Computed values

ZrTiSSe3 [Pm], +1% uniaxial strain along [001]
functional: r²SCAN+rVV10
lattice constant a: 6.047 Å
lattice constant b: 3.635 Å
lattice constant c: 6.375 Å
density: 4.835 g/cm³
mean distance to the nearest neighbour: 2.534 Å
shortest distance from S to its first shell of neighbours: 2.449 Å

orthorhombic V₅Ir [Cmmm], at 8 GPa
functional: DFT (r2SCAN)
lattice constant a: 4.255 Å
lattice constant b: 12.40 Å
lattice constant c: 2.927 Å
density: 9.611 g/cm³
mean distance to the nearest neighbour: 2.515 Å
shortest distance from Ir to its first shell of neighbours: 2.576 Å

monoclinic TiNiAl₆ [C2/m], at 10 GPa
functional: DFT (r2SCAN)
lattice constant a: 8.797 Å
lattice constant b: 3.812 Å
lattice constant c: 7.116 Å
density: 4.063 g/cm³
mean distance to the nearest neighbour: 2.567 Å
shortest distance from Ti to its first shell of neighbours: 2.664 Å

triclinic C₁₀HgMn₂O₁₀ [P1̄], ε_biax = +3% in the (010) plane
functional: r²SCAN+rVV10
lattice constant a: 6.271 Å
lattice constant b: 6.047 Å
lattice constant c: 9.522 Å
density: 2.783 g/cm³
mean distance to the nearest neighbour: 1.268 Å
shortest distance from O to its first shell of neighbours: 1.144 Å
experimental value: C10HgMn2O10 (P-1): a = 6.325 Å (single crystal, single-crystal X-ray diffraction, on the paper's own axes)

monoclinic Zr₂TaS₅Te [Cm]
functional: r²SCAN+D3(BJ)
lattice constant a: 18.76 Å
lattice constant b: 3.588 Å
lattice constant c: 6.215 Å
density: 5.170 g/cm³
mean distance to the nearest neighbour: 2.540 Å
β of the conventional cell: 90.22 °

cubic LiHfIrGe [F4̄3m]
functional: DFT-PBEsol
lattice constant a: 6.185 Å
density: 12.64 g/cm³
mean distance to the nearest neighbour: 2.678 Å

C9H5N [P-1], at 1.5 GPa
functional: r²SCAN+D3(BJ)
lattice constant a: 3.585 Å
lattice constant b: 8.482 Å
lattice constant c: 10.05 Å
density: 1.447 g/cm³
mean distance to the nearest neighbour: 1.146 Å
shortest distance from C to its first shell of neighbours: 1.079 Å

trigonal InBPSb [P3m1], -3.6% uniaxial deformation along [11̄00]
functional: DFT (r2SCAN)
lattice constant a: 3.809 Å
lattice constant c: 6.650 Å
density: 5.407 g/cm³
mean distance to the nearest neighbour: 2.187 Å
shortest distance from Sb to its first shell of neighbours: 2.322 Å
longest distance from Sb to its first shell of neighbours: 2.371 Å

tetragonal Na₂UF₈ [I4/mmm]
functional: hybrid DFT (HSE06)
lattice constant a: 5.607 Å
lattice constant c: 10.49 Å
density: 4.390 g/cm³
mean distance to the nearest neighbour: 2.165 Å
experimental value: a = 5.27, c = 11.2 Å (single crystal, X-ray diffraction)

orthorhombic Hf₂PdN [Cmcm]
functional: DFT (r2SCAN)
lattice constant a: 3.177 Å
lattice constant b: 16.70 Å
lattice constant c: 4.503 Å
density: 13.27 g/cm³
mean distance to the nearest neighbour: 2.356 Å
shortest distance from Pd to its first shell of neighbours: 2.712 Å

monoclinic BiSbTe₂O₇ [C2]
functional: hybrid DFT (HSE06)
lattice constant a: 8.047 Å
lattice constant b: 7.937 Å
lattice constant c: 6.039 Å
density: 6.105 g/cm³
mean distance to the nearest neighbour: 1.955 Å

triclinic SrSbS₄ [P1̄], ε_biax = +3% in the (001) plane
functional: DFT (r2SCAN)
lattice constant a: 5.733 Å
lattice constant b: 7.196 Å
lattice constant c: 8.277 Å
density: 3.461 g/cm³
mean distance to the nearest neighbour: 2.429 Å
shortest distance from S to its first shell of neighbours: 2.078 Å